First-principles data

Formula  Space group  System  Theory  Remark  Result  measured
Ta₆AlGeC₄  P6̄m2  -  PBEsol  -  near-Fermi-level density of states (DOS, window half-width ≈ 0.4 eV) 0.319 states/eV per atom  -
ordered In₀.₅Ga₀.₅S  -  two-dimensional (2D) nanosheet  PBEsol  doubtful  EA 4.50 eV  -
Bh CoPt  P-6m2  -  EAM (force field)  -  K_0 242 GPa  -
ordered Si₀.₇₅Ge₀.₂₅O₂  C2  on the lattice of SnSi3O8  PBEsol  -  mean nearest-neighbor separation 1.633 Å  -
FeTe₂ (iron ditelluride)  P3̄m1  -  rev-vdW-DF2  not the ground state  E_f -0.09 eV atom⁻¹  FeTe2 (Pnnm): formation enthalpy = -0.249 eV/atom (298 K)
FeCoB2  Pmn21  -  PET-OMat-S (machine-learned potential)  -  E_f -0.36 eV atom⁻¹  -
orthorhombic platinum monosilicide  -  -1% uniaxial strain along [100]  PET-OMAD-S (machine-learned potential)  -  cell volume per atom 14.8 Å3/atom  unstrained PtSi (Pnma): volume = 14.95 Å³/atom (diffraction)
MnFe2CoNi8  P4/mmm  -  PBE  -  near-Fermi-level density of states (DOS, window half-width ≈ 0.4 eV) 0.870 states/eV per atom; spin polarization around the Fermi energy -41.58 %; largest atomic spin magnetic moment 3.084 μB  -
rutile titania  -  -  PBEsol  -  calculated density 4.270 g cm⁻³; mean nearest-neighbor separation 1.944 Å; a 4.594 Å; unit-cell edge length c 2.943 Å; shortest interatomic distance involving Ti 1.944 Å  density = 4.26 g/cm³ (rutile, white pigment), a = 4.593 Å (rutile)
In₂Ga₃AlN₆  Cm  -  GFN1-xTB (tight binding)  -  cell volume per atom 14.2 Å3/atom  -
TiBiLa2O6  R3  -  CHGNet 0.3.0 (machine-learned potential)  without LO-TO splitting  maximum zone-center phonon frequency (no LO-TO splitting) 448 cm^-1  -
Al₃AsSb₂  Imm2  -  PBEsol  -  polycrystalline longitudinal elastic wave velocity v_l 4.973 km/s; isotropic aggregate V_S 2.781 km/s; θ_D^el 307.0 K  -
SrZrCo₄Ge₄  C2/m  +2.25% biaxial strain in the (010) plane, other dimensions held  PBEsol  -  mean nearest-neighbor separation 2.453 Å; smallest first-neighbour distance of germanium 2.288 Å; distance from Ge to its farthest first-shell neighbor 2.662 Å  -
In₂Ga₄PAs₅  Pm  +2.4% biaxial strain in the (001) plane  PET-MAD-S 1.6 (machine-learned potential)  -  ΔE vs. the undeformed cell 11.68 meV per atom; average in-plane stress (σ_xx + σ_yy)/2 (tensile > 0) 3.103 GPa  -
Li₂AuSb  F4̄3m  -  PBEsol  -  calculated density 7.968 g cm⁻³; mean nearest-neighbor separation 2.824 Å; a 6.521 Å; average distance from the Sb site to its 8 nearest neighbors 2.824 Å  a = 6.441 Å (ordered Zintl phase)
Na₂TaNbO₆  P4/mmm  -  r2SCAN  -  cell volume per atom 12.3 Å3/atom  -
Pb₂ZrSiO₆  P4mm  -  PBEsol  -  electron effective mass m* 0.25 m_0  -
TiS₂ (titanium(IV) sulfide)  P6₃/mmc  -1% uniaxial strain along [0001]  GFN1-xTB (tight binding)  doubtful: it relaxed to a cell whose proportions differ from the given one's by over 8%  theoretical E_gap 0.00 eV  unstrained TiS2 (P-3m1): band gap = 0.2 eV (approximate, degenerate semiconductor)
Ag₂CuPb  P6̄m2  at 4 GPa  PBEsol  -  near-Fermi-level density of states (DOS, window half-width ≈ 0.2 eV) 0.325 states/eV per atom  -
BiCl3  -  sheet, -1.6% uniaxial strain in its plane, at right angles to a shortest lattice vector  LDA  -  electron effective mass m* 0.66 m_0  -
ScBSb2  Pmma  -  LDA  -  near-Fermi-level density of states (DOS, window half-width ≈ 0.2 eV) 0.768 states/eV per atom  -
GaAlAsSb  P3m1  +1.6% biaxial strain in the (0001) plane  PBE  -  a 4.278 Å; unit-cell edge length c 6.908 Å; calculated density 4.450 g cm⁻³; mean nearest-neighbor separation 2.562 Å; smallest first-neighbour distance of aluminum 2.574 Å; distance from Al to its farthest first-shell neighbor 2.706 Å  -
VTaWC₃  P3m1  -  SevenNet-l3i5 (machine-learned potential)  -  E_f -0.30 eV atom⁻¹  -
BaPbZr2O6  I4mm  +1% uniaxial strain along [100]  PBEsol  -  unit-cell edge length c 8.400 Å; calculated density 7.047 g cm⁻³; mean nearest-neighbor separation 2.187 Å; smallest first-neighbour distance of barium 2.870 Å; distance from Ba to its farthest first-shell neighbor 3.069 Å; average Poisson strain -0.279 %  -